Calculated properties

When Ge6SSe2Te3 in C2/m is calculated with LDA, the theoretical band gap is 0.22 eV.
When TiCl2 in Fmm2 ((010) plane strained biaxially by +0.5%) is calculated with r2SCAN+rVV10, the theoretical band gap is 0.88 eV.
We ran SOGGA11-X on Cu2RuO2F4 in C2/m (at the lattice parameters of RuAg2O2F4) and found that its theoretical band gap is 2.92 eV.
We ran GFN1-xTB (tight binding) on 2H-NbS2 in P63/mmc (+1.5% uniaxial strain along [1-100], other dimensions held) (remark: doubtful: it relaxed to a cell whose proportions differ from the given one's by over 8%) and found that its theoretical band gap is 0.00 eV. Experimentally, unstrained NbS2 (P63/mmc) has a band gap of 0 eV (a metal, no gap).
We ran r2SCANh on open-framework Si (Si24) (uniaxial strain ∥ [001]: +1.6%) and found that its theoretical band gap is 1.15 eV. As measured, unstrained Si (open-framework Si24, Cmcm) has a band gap of 1.3 eV (quasidirect).
When a two-dimensional structure of GeSeTe (strained +1% along both in-plane axes) is calculated with PBEsol+SOC, the theoretical band gap is 0.00 eV.
We ran PBEsol on Pd4Co2FeMn in Pmm2 and found that its theoretical band gap is 0.00 eV.
When SnIn2S in I-42d ((001) plane strained biaxially by +4.5%) is calculated with LDA, the theoretical band gap is 0.00 eV.